Computed values

We ran MACE-MPA-0 (machine-learned potential) on orthorhombic ZrSiCSn (Pmn21) and found that its bulk modulus is 88 GPa. We ran rigid-ion Morse (force field) on trigonal Co2MgO3 (P3m1) and found that its bulk modulus is 117 GPa. We ran PET-OMAD-S (machine-learned potential) on tetragonal Cu6PAs (P4/mmm) and found that its bulk modulus is 137 GPa. When cubic TiInCs2H6 (Fm-3m) is calculated with MACE-MPA-0 (machine-learned potential), the bulk modulus is 23 GPa. When rhombohedral Al3InO6 (R-3) (R-3 ordering, 50% unlike pairs) is calculated with MACE-MPA-0 (machine-learned potential), the bulk modulus is 206 GPa. We ran LDA on orthorhombic NbTaN2 (Imm2) and found that its bulk modulus is 366 GPa. When trigonal PtP2 (P-3m1) is calculated with PBE+D3(BJ), the bulk modulus is 159 GPa. We ran PBEsol on orthorhombic Al2InP2As (Imm2) and found that its bulk modulus is 75 GPa. We ran SevenNet-l3i5 (machine-learned potential) on Ca2LaRuO6 (R-3) and found that its bulk modulus is 117 GPa. When rhombohedral TiBiO3 (R3m) is calculated with MACE-MPA-0 (machine-learned potential), the bulk modulus is 108 GPa. When HgSO4 (Pmn21) is calculated with SevenNet-l3i5 (machine-learned potential), the bulk modulus is 51 GPa. We ran PBEsol on cubic PbRbI3 (Pm-3m) and found that its bulk modulus is 17 GPa. We ran PBE on hexagonal NbSi2 and found that its bulk modulus is 175 GPa. Experiment gives NbSi2 (P6222) a bulk modulus of 191.5 GPa (single crystal, resonant ultrasound spectroscopy). When SiC (P-6m2) is calculated with GFN1-xTB (tight binding), the bulk modulus is 198 GPa. Experimentally, SiC (phase not stated) has a bulk modulus of 221.14 GPa (ceramic, 298 K, hot-pressed). When hexagonal MoSeTe (P-6m2) is calculated with rev-vdW-DF2, the bulk modulus is 45 GPa. When trigonal InB3N4 (P3m1) is calculated with PBE, the bulk modulus is 246 GPa. We ran r2SCAN on L12 Tl3La (Pm-3m) and found that its bulk modulus is 51 GPa. When orthorhombic TiZr2HfN4 (Pmm2) is calculated with PET-MAD-S 1.6 (machine-learned potential), the bulk modulus is 238 GPa. We ran SevenNet-l3i5 (machine-learned potential) on tetragonal Al4P3As (P-4m2) and found that its bulk modulus is 83 GPa. We ran PET-OMat-S (machine-learned potential) on cubic Pt3Mg3As4 (P-43m) and found that its bulk modulus is 80 GPa. When CuCdZn2O4 (Pm) is calculated with MACE-MPA-0 (machine-learned potential), the bulk modulus is 112 GPa. We ran SevenNet-l3i5 (machine-learned potential) on rhombohedral Hg6Sb3As (R-3m) and found that its bulk modulus is 35 GPa. When wurtzite ZnO (P63mc) is calculated with PET-MAD-S 1.6 (machine-learned potential), the bulk modulus is 148 GPa. Measurements on ZnO (P63mc) find a bulk modulus of 139.4 GPa (adiabatic). When trigonal GaCu2ScO4 (P-3m1) is calculated with PBE, the bulk modulus is 140 GPa.